GeAs (space group C2/c) by hybrid DFT (HSE06) → calculated least direct gap 1.85 eV; vs experiment: GeAs (monoclinic layered, C2/m): band gap = 0.8 eV (single crystal, 77 K, scanning tunnelling spectroscopy)
HfTaBC (space group Cmcm) by DFT (r2SCAN) → bulk modulus 267 GPa
AgAuScInO4 (space group P21/m) by hybrid DFT (HSE06) → calculated least direct gap 2.17 eV, calculated band gap with spin-orbit coupling 1.73 eV, density 7.67 g/cm³, energy above competing phases 0 meV/atom
ScBO (space group R-3m) by r2SCAN+rVV10 → bulk modulus 156 GPa
Ti2NbN4 (space group Cmmm) by DFT (PBEsol) → calculated band gap 0.00 eV
Y2SiS (space group R-3m) by r2SCAN+rVV10 → magnetic moment 0.00 μB per atom
Li17Zn15N16 (space group Cmm2) by DFT (r2SCAN) → bulk modulus 122 GPa
La2YSi2 (space group P4/mbm) by DFT (r2SCAN) → bulk modulus 67 GPa